PBEsol predicts that La2Rh in Pnnm has a ν (Hill average) of 0.337, a longitudinal sound speed in the polycrystalline material of 3.089 km/s, a polycrystalline transverse sound velocity of 1.533 km/s and a θD from elastic constants of 162.6 K.
vdW-DF3-opt2 gives BeZn3S4 in P3m1 a harmonic mean of the directional hole effective masses of 0.480 m_e.
PBEsol+SOC gives CrZnSn2O6 in R3 a density of electronic states g(E) within roughly 0.2 eV on either side of the Fermi level of 0.266 states/eV per atom, a maximum local spin moment of 2.944 Bohr magnetons and a largest magnitude of the atomic orbital moment μL of 0.035 Bohr magnetons.
PBEsol gives Ca2ScAg3 in P4/mmm a min. optical phonon freq. at Γ (imag. as negative) of 58.92 cm^-1, a phonon-limited in-plane resistivity ρab at 300 K of 14.34 uOhm cm, a phonon resistivity ρph parallel to c at T = 300 K of 21.95 uOhm cm, an electron-phonon coupling constant λ of 0.302 and a mean free path of electrons at 300 K of 7.511 nm.
r2SCAN gives PbMgZn2Se2Te2 in Cm a volume of 27.5 Å^3/atom.
PBEsol gives ordered In0.75Ga0.25P0.5As0.5 in Amm2 a min. optical phonon freq. at Γ (imag. as negative) of 43.88 cm^-1.
B1WC gives MgV2S6 in C2/m a calculated electronic band gap of 1.56 eV.
When NbAu2 (P6/mmm) is measured, the volume is 16.69 Å³/atom (diffraction). PET-OMAD-S (machine-learned potential) gives NbAu2 in I4/mmm a volume of 17.0 Å^3/atom.
HSE06 gives BaPdF6 in Fm-3m an elastic stiffness coefficient c44 of 4.94 GPa and a ν (Hill average) of 0.345.
HSE06 predicts that In2Al2SbAs3 in P-4m2 (+1.5% uniaxial strain along [001]) has a lattice parameter a of 4.222 Å, a unit cell dimension c of 12.18 Å, a volumetric mass density of 4.822 g cm⁻³, a mean NN distance of 2.572 Å, a minimum first-shell distance around As of 2.503 Å and a first-shell As bond distance (max.) of 2.643 Å.
vdW-DF3-opt1 predicts that Ta2Mo2CN in P-3m1 has a volume of 13.0 Å^3/atom.
HSEsol gives hcp Al in P63/mmc a density of electronic states g(E) within roughly 0.2 eV on either side of the Fermi level of 0.361 states/eV per atom and an average electron speed at the Fermi level of 16.53 10⁵ m/s.
PBEsol gives NaBaP in P4/nmm a formation energy from the elements of -0.78 eV/atom.
r2SCAN gives Al2NP in P3m1 (biaxially strained by -0.8% in the (11-20) plane) a lattice parameter a of 3.447 Å, a unit cell dimension c of 5.709 Å, a volumetric mass density of 2.778 g cm⁻³, a mean NN distance of 2.011 Å, a minimum first-shell distance around P of 2.236 Å and a first-shell P bond distance (max.) of 2.342 Å.
r2SCAN+D3(BJ) gives Au2HPS4 in P1 (+3% biaxial strain in the (001) plane) a min. optical phonon freq. at Γ (imag. as negative) of 47.58 cm^-1, a direction-averaged optical dielectric constant of 5.435 and a static refractive index n(0) averaged over directions of 2.331.
PET-OMAD-S (machine-learned potential) predicts that ordered In0.5Al0.5As0.25Sb0.75 in P-4m2 (cell parameters taken from In2Al2PSb3) has a min. optical phonon freq. at Γ (imag. as negative) of 43.60 cm^-1.
PET-OMat-S (machine-learned potential) predicts that Ti3In2 in R-3m has a compression modulus of 95 GPa.
r2SCAN gives CaMgPt2Al in I-4m2 (remark: without LO-TO splitting) a highest-frequency Γ mode without LO–TO splitting of 338 cm^-1.
GFN1-xTB (tight binding) gives CGe2Si2 in Imm2 a G_VRH of 52.51 GPa, an E_VRH of 135.0 GPa, a ν (Hill average) of 0.285, an empirically predicted hardness HV of 7.929 GPa, a longitudinal sound speed in the polycrystalline material of 6.687 km/s and a polycrystalline transverse sound velocity of 3.664 km/s.
PBEsol+DMFT predicts that TiWCN in I41md has a largest local d moment surviving at long times in the paramagnet of 0.053 Bohr magnetons, a maximum short-time (τ = 0) d-shell moment of 1.487 Bohr magnetons and a quasiparticle mass renormalisation of 1.063.
r2SCAN predicts that Ti2CuGe in P4/mmm (+1% biaxial strain in the (001) plane) has a min. optical phonon freq. at Γ (imag. as negative) of 111.2 cm^-1.
r2SCAN predicts that Sr2Y2LiAgSe6 in Amm2 has a conduction-band effective mass of 0.60 m_e.
HSE06 gives AlB2As3 in P3m1 a calculated electronic band gap of 1.02 eV.
r2SCAN+D3(BJ) predicts that Y4Se3SCl4 in Fmm2 (+1.5% shear deformation between [100] and [001]) has a strain-induced change in total energy of 0.142 meV atom⁻¹ and a shearing stress (τ) of 0.109 GPa.
PET-OMat-S (machine-learned potential) gives In4GaAsSb4 in Imm2 (+2.4% biaxial strain in the (001) plane) a strain-induced change in total energy of 6.430 meV atom⁻¹ and a ⟨σ∥⟩ (tension positive) of 1.258 GPa.
HSE06 gives Au2HgGeS2Te2 in C2 (cell parameters taken from Ag2HgGeS2Te2) a calculated minimum vertical band gap of 1.603 eV.
When BiSbSe2Te (alloy, R-3m) is measured, the bulk modulus is 46.5 GPa (high-pressure X-ray diffraction). rVV10 gives BiSbSe2Te in P21/m a compression modulus of 35 GPa.
r2SCAN predicts that Pt2IrAg in Pmmm has a bulk resistivity at room temperature of 22.5 uOhm cm.
HSE06 gives LaAuSe2 in Pnnm (cell parameters taken from LaAuS2) a calculated electronic band gap of 1.92 eV.
r2SCAN predicts that PdNi2Cd3 in P4/mmm has a volume of 15.4 Å^3/atom.
HSE06 predicts that Mn3Co4Ge in I4/mmm (biaxially strained by +0.8% in the (100) plane) has a density of electronic states g(E) within roughly 0.2 eV on either side of the Fermi level of 0.396 states/eV per atom, a spin polarization P close to the Fermi level of -31.90 % and a maximum local spin moment of 3.889 Bohr magnetons.
LDA predicts that FeCoB2 in Imm2 (cell parameters taken from FeRuB2) has a net spin moment of 0.00 μB per atom.